Task: estimate the r2SCAN meta-GGA result for rhombohedral ordered LiMg0.5Hg0.5F3 in R3, No. 146 (uniaxial ε_[0001] = +3%, ε_⊥ = 0).
Answer: mean nearest-neighbour distance 1.966 angstrom, shortest bond length from Hg to its first coordination sphere 2.242 angstrom and distance from Hg to its farthest first-shell neighbor 2.404 angstrom

Q: What does DFT (PBEsol) give for orthorhombic ordered BaMg0.5Cd1.5Ge2 in C222, No. 21?
A: The softest optical mode frequency at q = 0 (negative if unstable) is 31.56 cm-1.

Q: What does sX-LDA give for monoclinic ordered BeZn0.5Cd0.5S2 in Pm, No. 6?
A: The calculated band-gap energy is 3.1 eV.

Task: estimate the HSEsol result for tetragonal Ag2YZn2 in I4/mmm, No. 139 (-1.2% equibiaxial strain in (110)).
Answer: volume 19 Å³ per atom

Task: estimate the DFT (PBEsol) result for LaZrCo2Si2 in P-3m1.
Answer: elastic stiffness constant C33 185.1 GPa, elastic stiffness constant C44 56.50 GPa, VRH Poisson's ratio 0.284, v_L (polycrystal) 5.603 km/s, transverse wave speed c_T in a polycrystalline solid 3.076 km/s and θ_D from elastic constants 395.5 K

Q: What does HSE06 hybrid DFT give for tetragonal F5MoNa2 in P4/mmm, No. 123 (remark: not the ground state)?
A: The volume is 17 Å³ per atom.

Task: estimate the r2SCAN meta-GGA result for monoclinic ordered ZnS0.75Te0.125Se0.125 in Pm, No. 6.
Answer: volume 21 Å³ per atom

Q: What does r2SCAN+D3(BJ)-ATM+SOC give for kesterite Cu2GeTe4Zn (-1.5% equibiaxial strain in (001))?
A: The volume is 26 Å³ per atom.

Q: What does PET-MAD-S 1.6 (machine-learned potential) give for orthorhombic HKSe in Ama2, No. 40 (remark: doubtful: it relaxed to a cell whose proportions differ from the given one's by over 8%; without LO-TO splitting)?
A: The highest optical phonon frequency at Γ is 2397 cm-1.

Task: estimate the HSEsol result for tetragonal HfIn2 in P4/mmm, No. 123.
Answer: mean density of states in a window of roughly ±0.2 eV centred on E_F 0.585 states/eV per atom, mean Fermi speed 5.929 10⁵ m/s, polycrystalline shear modulus in the Voigt-Reuss-Hill approximation 28.04 GPa, aggregate Young's modulus Y (VRH) 75.49 GPa, elastic stiffness constant C11 128.7 GPa and elastic stiffness constant C12 30.60 GPa

Task: estimate the DFT (PBEsol) result for orthorhombic InN5Sc3Y in Imm2, No. 44 (remark: without LO-TO splitting).
Answer: highest optical phonon frequency at Γ 608 cm-1

Task: estimate the DFT-LDA result for tetragonal ordered GaP0.6As0.4 in I-4m2, No. 119.
Answer: E_form -0.4 eV atom⁻¹

Task: estimate the DFT (PBEsol) result for orthorhombic ordered In0.75Al0.25Sb0.25As0.75 in Pmm2, No. 25 (same cell size and shape as In3AlSbP3).
Answer: calculated minimum vertical band gap 0.364 eV

Q: What does r2SCAN meta-GGA give for monoclinic Ba2Cl2O2Zn in C2/m, No. 12 (remark: doubtful)?
A: The direction-averaged hole mass m_h (harmonic mean) is 2.447 m_e.

Task: estimate the r2SCAN+D3(BJ)-ATM result for tetragonal AgGa2LiS4 in I-4, No. 82.
Answer: volume 20 Å³ per atom

Task: estimate the HISS+SOC result for orthorhombic Ir3Mg in Imm2, No. 44 (under 6 GPa pressure).
Answer: mean density of states in a window of roughly ±0.2 eV centred on E_F 0.352 states/eV per atom and mean Fermi speed 6.642 10⁵ m/s

Q: What does DFT-LDA give for rhombohedral Pt in R-3m, No. 166?
A: The mean density of states in a window of roughly ±0.2 eV centred on E_F is 1.857 states/eV per atom, the mean Fermi speed is 3.492 10⁵ m/s, the polarization-averaged intraband plasma energy is 7.378 eV, the in-plane Drude plasma frequency is 7.847 eV, the Drude plasma energy ħω_p along the c axis is 6.338 eV and the orientation-averaged ρλ product is 4.303 10⁻¹⁶ Ω m².
Experiment gives Pt (Fm-3m) a plasma energy of 5.15 eV (Drude fit by eye to infrared optical constants) and a plasma energy of 6.6 eV (300 K, infrared Drude fit).

Task: estimate the AM05+U result for monoclinic CdCu2S2SiTe2 in C2, No. 5 ([001] axis strained uniaxially by -2%).
Answer: volume 23 Å³ per atom

Task: estimate the r2SCAN meta-GGA result for Y2Ga2AlN5 in R3m.
Answer: volume 14 Å³ per atom

Q: What does DFT (PBEsol) give for ZrAgCu in P-6m2?
A: The E_form is -0.1 eV atom⁻¹.

Task: estimate the r2SCAN meta-GGA result for tetragonal ordered Sc0.75In0.25N in P4/mmm, No. 123 (uniaxial ε_[001] = +1.5%, ε_⊥ = 0).
Answer: total energy per atom referenced to zero strain 2.522 meV/atom and uniaxial stress (+ tensile, − compressive) 4.881 GPa

Task: estimate the PET-OMAD-S+D3(BJ) (machine-learned potential) result for InGa7Se6S2 in P3m1.
Answer: softest optical mode frequency at q = 0 (negative if unstable) 16.58 cm-1

Task: estimate the DFT (PBEsol) result for tetragonal Rh5Ru in P4/mmm, No. 123.
Answer: E_form 0.0 eV atom⁻¹

Q: What does DFT (PBEsol) give for tetragonal Ga2MgN4Si in I-42m, No. 121?
A: The volume is 11 Å³ per atom.

Task: estimate the DFT-LDA result for cubic AsRuTa in F-43m, No. 216.
Answer: E_form -0.4 eV atom⁻¹

Q: What does r2SCAN meta-GGA give for IrAl4 in R-3m?
A: The volume is 15 Å³ per atom.

Task: estimate the HISS+SOC result for HfPdAgAl in F-43m.
Answer: softest optical mode frequency at q = 0 (negative if unstable) 99.81 cm-1

Task: estimate the rMS-RPBEl result for chalcopyrite AgInTe2 (under 0.5 GPa pressure).
Answer: volume 34 Å³ per atom
In the lab, AgInTe2 (I-42d) at ambient pressure shows a volume of 33.02 Å³/atom (diffraction).

Task: estimate the r2SCAN meta-GGA result for Li2ZrF6 in P-31m.
Answer: average lattice thermal conductivity at 300 K 4.070 W/mK, κ_L perpendicular to c at 300 K 3.743 W/mK, c-axis lattice thermal conductivity at 300 K 4.723 W/mK and Tr(κ_L)/3 at 300 K with zero isotopic mass variance 4.087 W/mK

Q: What does DFT (PBEsol) give for monoclinic ordered Ga0.5Sc0.5N in C2/m, No. 12?
A: The softest optical mode frequency at q = 0 (negative if unstable) is 81.37 cm-1.

Task: estimate the PET-OMat-S (machine-learned potential) result for tetragonal Ru2Ta5V3W2 in I4mm, No. 107.
Answer: transverse wave speed c_T in a polycrystalline solid 2.404 km/s and θ_D from elastic constants 319.2 K

Q: What does HSE06 hybrid DFT give for tetragonal ordered Hf0.5Zr1.5Hg in P4mm, No. 99 (remark: without LO-TO splitting)?
A: The highest optical phonon frequency at Γ is 207 cm-1.